Computed values

crystal	space group	system	experiment	theory	remark	result
MnPd7	Fm-3m	neutral hydrogen in an interstitial position, simulation box of 32 atoms	-	r²SCAN	not the ground state	density of states within about 0.4 eV of the Fermi energy 0.908 states/eV per atom; spin polarization near the Fermi level -29.46 %; total magnetization of the cell 27 Bohr magnetons; maximum spin magnetic moment on a single atom 4.369 Bohr magnetons
La2IrPd	P4/mmm	-	-	HSE	doubtful: it includes the strain energy of another functional's geometry	formation enthalpy -0.80 eV/atom
NiB	Pnma	(110) surface, 7.8 Å film	-	r²SCAN	-	specific surface energy 2.11 J/m²
YNi3Al2	Cmmm	-	-	TM	-	density of states within about 0.4 eV of the Fermi energy 0.723 states/eV per atom
WSnS4	Cm	-	-	LDA	doubtful: it includes the strain energy of another functional's geometry	formation enthalpy -0.45 eV/atom
Hf2TiN2O3	Amm2	-	-	MACE-MPA-0+D3(BJ) (machine-learned potential)	-	V/N 13.2 Å³ per atom
MgLaAgSi2(100) slab	I-4m2	t_film = 8.5 Å	-	HSE	-	E_vac − EF 3.68 eV
ordered In0.5Ga0.5Se0.5Te0.5	P3m1	-	-	r2SCAN+D3(BJ)	-	calculated minimum direct band gap 0.417 eV
BaLa3(110) slab	P4/mmm	t_film = 13.1 Å	-	r²SCAN	-	specific surface energy 0.55 J/m²
GaAl2N3	P31m	nitrogen-site phosphorus (next to 2 Al and 2 Ga), site fraction 1/18	GaAl2N3 (alloy, P63mc): band gap = 4.87 eV (film, optical transmittance and reflectance)	HSE	-	calculated largest energy gap near the Fermi level 3.737 eV; calculated electronic gap between occupied and empty levels 3.737 eV
SC16 gallium(III) arsenide	-	gallium-site magnesium, site fraction 1/16	-	LAK	-	calculated electronic gap between occupied and empty levels 0.000 eV
Hg3Zn2Te5	Imm2	(100) surface, 8.9 Å film	-	HSE12	-	calculated minimum direct band gap 1.926 eV
MoPtPdNi(110) slab	P4mm	t_film = 7.7 Å	-	EAM (force field)	-	specific surface energy 1.99 J/m²
Ti2Co3Ir2Pt	C2/m	-	-	MACE-MPA-0 (machine-learned potential)	-	transverse sound velocity vt of the polycrystalline aggregate 3.052 km/s; Debye temperature ΘD from the average sound velocity 425.2 K
LaPtGa2Al4	P4/mmm	-	-	rMS-RPBEl	-	V/N 19.1 Å³ per atom
LaIrAl3(100) slab	I4mm	t_film = 8.6 Å	-	GGA-PBEsol	-	specific surface energy 1.43 J/m²